DFT results

Formula & Space group & System & experiment & Theory & Remark & Electronic permittivity \\
\hline
orthorhombic cesium lead tribromide & No. 62 & - & - & revPBE+D3 & - & 4.24 \\
BaTm2ZnO5 & Pnma & - & - & HSEsol & - & 3.99 \\
spinel MnFe2O4 & Fd-3m & - & - & PBE0 & - & 5.24 \\
Ca2AlNbO6 & P21/c & on the r2SCAN+D4 structure & - & r2SCAN & - & 4.24 \\
cadmoselite (cadmium selenide) & - & - & electronic permittivity 5.8 (wurtzite) & r2SCAN & - & 6.39 \\
YAG (Y3Al5O12) & Ia-3d & - & electronic permittivity 3.5 (garnet) & PBE & - & 3.63 \\
zinc blende aluminum antimonide & - & - & electronic permittivity 10.24 & PBEsol & - & 11.9 \\
HoFeO3 & Pnma & - & - & PBE0 & - & 4.93 \\
zinc blende gallium antimonide & - & geometry: r2SCAN-rVV10 & electronic permittivity 14.4 (cubic) & r2SCAN+rVV10 with independent particles and G0W0's gap & - & 13.5 \\
wurtzite ZnS & P63mc & - & ZnS (cubic, F-43m): electronic permittivity 5.1 (298 K) & revPBE & - & 5.76 \\
layered perovskite strontium pyroniobate & No. 36 & - & - & r2SCAN+D3 & - & 4.37 \\
rutile MnF2 & P42/mnm & on the r2SCAN+D3 structure & electronic permittivity 2.25 (rutile, single crystal, along c, infrared reflectivity) & HSE06 & on the structure from r²SCAN+D3 & 2.30 \\